AgPd [Pm-3m]; PBEsol; Poisson's ratio (Hill average): 0.405
AgInZr6 [Pm-3]; PBEsol; Poisson's ratio (Hill average): 0.284; longitudinal speed of sound in a polycrystal: 4.920 km/s; transverse speed of sound in a polycrystal: 2.702 km/s; elastic Debye temperature: 325.0 K
CuIrNbRu [Pmmm]; PBEsol; Poisson's ratio (Hill average): 0.311; longitudinal speed of sound in a polycrystal: 5.647 km/s; transverse speed of sound in a polycrystal: 2.955 km/s; elastic Debye temperature: 408.8 K
CoLa3Sn [Pm-3m]; HISS+SOC; Poisson's ratio (Hill average): 0.281; longitudinal speed of sound in a polycrystal: 3.665 km/s; transverse speed of sound in a polycrystal: 2.021 km/s; elastic Debye temperature: 217.2 K
KRbSe [F-43m]; PBEsol; Poisson's ratio (Hill average): 0.305; longitudinal speed of sound in a polycrystal: 3.040 km/s; transverse speed of sound in a polycrystal: 1.609 km/s; elastic Debye temperature: 157.6 K
Al7Hf [Fm-3m]; PBEsol; Poisson's ratio (Hill average): 0.303; longitudinal speed of sound in a polycrystal: 5.744 km/s; transverse speed of sound in a polycrystal: 3.054 km/s; elastic Debye temperature: 397.4 K
Ag3HfNaSe4 [P-43m]; PBEsol (remark: doubtful: two programs disagree under PBEsol); Poisson's ratio (Hill average): 0.369; transverse speed of sound in a polycrystal: 1.331 km/s; elastic Debye temperature: 149.3 K
Cu2IrTi [Pmm2]; PBEsol; Poisson's ratio (Hill average): 0.324; longitudinal speed of sound in a polycrystal: 5.097 km/s; transverse speed of sound in a polycrystal: 2.602 km/s; elastic Debye temperature: 367.4 K
Sc2SnN [R-3m]; PBEsol; Poisson's ratio (Hill average): 0.236; longitudinal speed of sound in a polycrystal: 6.197 km/s; transverse speed of sound in a polycrystal: 3.641 km/s; elastic Debye temperature: 471.2 K
B1 zinc oxide; PBEsol; Poisson's ratio (Hill average): 0.337; longitudinal speed of sound in a polycrystal: 6.387 km/s; transverse speed of sound in a polycrystal: 3.168 km/s; elastic Debye temperature: 495.3 K [expt.: ZnO (P63mc): longitudinal speed of sound = 6.37 km/s (303 K), transverse speed of sound = 2.84 km/s (Voigt-Reuss-Hill average of measured elastic constants); ZnO (hexagonal, P63mc): Poisson's ratio = 0.358 (293 K, polycrystal average from single-crystal data); ZnO (wurtzite, P63mc): Debye temperature = 416 K (extrapolated to 0 K)]
Al4CuNiRh6 [I4/mmm]; PBEsol; Poisson's ratio (Hill average): 0.297; longitudinal speed of sound in a polycrystal: 6.227 km/s; transverse speed of sound in a polycrystal: 3.343 km/s; elastic Debye temperature: 474.2 K
CdHf3N4 [Pm-3m]; PBEsol; Poisson's ratio (Hill average): 0.257; longitudinal speed of sound in a polycrystal: 6.011 km/s; transverse speed of sound in a polycrystal: 3.437 km/s; elastic Debye temperature: 499.8 K
Br6SnSr [Fm-3m]; PBEsol; Poisson's ratio (Hill average): 0.371
K2O6OsSr [Fm-3m]; r2SCAN; Poisson's ratio (Hill average): 0.308; longitudinal speed of sound in a polycrystal: 5.233 km/s; transverse speed of sound in a polycrystal: 2.756 km/s; elastic Debye temperature: 365.8 K
AuCu4Pd [F-43m]; HSE06; Poisson's ratio (Hill average): 0.321; longitudinal speed of sound in a polycrystal: 4.282 km/s; transverse speed of sound in a polycrystal: 2.200 km/s; elastic Debye temperature: 308.9 K
HNZr [F-43m]; r2SCAN; Poisson's ratio (Hill average): 0.272; longitudinal speed of sound in a polycrystal: 7.878 km/s; transverse speed of sound in a polycrystal: 4.410 km/s; elastic Debye temperature: 668.0 K
NbRh2 [Fd-3m]; PBEsol; Poisson's ratio (Hill average): 0.310; longitudinal speed of sound in a polycrystal: 6.162 km/s; transverse speed of sound in a polycrystal: 3.232 km/s; elastic Debye temperature: 434.6 K
B2Co3Fe [Fmm2]; PBEsol; Poisson's ratio (Hill average): 0.323; longitudinal speed of sound in a polycrystal: 7.117 km/s; transverse speed of sound in a polycrystal: 3.640 km/s; elastic Debye temperature: 595.3 K
CaLu2O4 [Fd-3m]; PBEsol; Poisson's ratio (Hill average): 0.326; longitudinal speed of sound in a polycrystal: 5.173 km/s; transverse speed of sound in a polycrystal: 2.629 km/s; elastic Debye temperature: 357.7 K
InPO4 [F-43m]; PBEsol; Poisson's ratio (Hill average): 0.443; longitudinal speed of sound in a polycrystal: 6.561 km/s; transverse speed of sound in a polycrystal: 2.099 km/s; elastic Debye temperature: 252.4 K
Au2SrZn2Zr [P-3m1]; PBEsol; Poisson's ratio (Hill average): 0.344; longitudinal speed of sound in a polycrystal: 3.430 km/s; transverse speed of sound in a polycrystal: 1.671 km/s; elastic Debye temperature: 202.7 K
Ca2PdRh [Fm-3m]; HSE06; Poisson's ratio (Hill average): 0.340; longitudinal speed of sound in a polycrystal: 4.072 km/s; transverse speed of sound in a polycrystal: 2.007 km/s; elastic Debye temperature: 244.4 K
CoInPdSc [F-43m]; PBEsol; Poisson's ratio (Hill average): 0.332; longitudinal speed of sound in a polycrystal: 4.864 km/s; transverse speed of sound in a polycrystal: 2.440 km/s; elastic Debye temperature: 324.4 K
AuBa2O6Y [Fm-3m]; optPBE-vdW; Poisson's ratio (Hill average): 0.260; longitudinal speed of sound in a polycrystal: 5.590 km/s; transverse speed of sound in a polycrystal: 3.186 km/s; elastic Debye temperature: 425.6 K
Cr7Ge [Pm-3]; PBEsol; Poisson's ratio (Hill average): 0.305; longitudinal speed of sound in a polycrystal: 7.276 km/s; transverse speed of sound in a polycrystal: 3.857 km/s; elastic Debye temperature: 568.6 K
B1 cesium bromide; LDA; Poisson's ratio (Hill average): 0.327; longitudinal speed of sound in a polycrystal: 2.488 km/s; transverse speed of sound in a polycrystal: 1.261 km/s; elastic Debye temperature: 119.6 K [expt.: CsBr (CsCl structure, Pm-3m): Poisson's ratio = 0.266 (293 K, Hill average of single-crystal constants, ultrasonic pulse), longitudinal speed of sound = 2.464 km/s (polycrystal, derived from elastic constants and density, VRH average); CsBr (CsCl type, Pm-3m): transverse speed of sound = 1.408 km/s (single crystal, 298 K, Hill average of single-crystal constants, ultrasonic pulse); CsBr (Pm-3m): Debye temperature = 136 K (from elastic constants)]
TiMoPtNi [Pmmm]; PBEsol; Poisson's ratio (Hill average): 0.307; longitudinal speed of sound in a polycrystal: 5.610 km/s; transverse speed of sound in a polycrystal: 2.959 km/s; elastic Debye temperature: 410.7 K
Fe7MnN2 [I4/mmm]; PBEsol (remark: doubtful); Poisson's ratio (Hill average): 0.261; longitudinal speed of sound in a polycrystal: 6.516 km/s; transverse speed of sound in a polycrystal: 3.704 km/s; elastic Debye temperature: 567.1 K
TaPtGa [F-43m]; r2SCAN; Poisson's ratio (Hill average): 0.323; longitudinal speed of sound in a polycrystal: 4.688 km/s; transverse speed of sound in a polycrystal: 2.397 km/s; elastic Debye temperature: 304.0 K
AlAuHf [F-43m]; PBEsol; Poisson's ratio (Hill average): 0.297; longitudinal speed of sound in a polycrystal: 4.441 km/s; transverse speed of sound in a polycrystal: 2.386 km/s; elastic Debye temperature: 291.7 K
CuIrNbW [Pmm2]; PBEsol; Poisson's ratio (Hill average): 0.360; longitudinal speed of sound in a polycrystal: 5.012 km/s; transverse speed of sound in a polycrystal: 2.345 km/s; elastic Debye temperature: 321.6 K
SrH2 (strontium hydride) [Fm-3m]; r2SCAN; Poisson's ratio (Hill average): 0.210; longitudinal speed of sound in a polycrystal: 4.951 km/s; transverse speed of sound in a polycrystal: 2.999 km/s; elastic Debye temperature: 385.6 K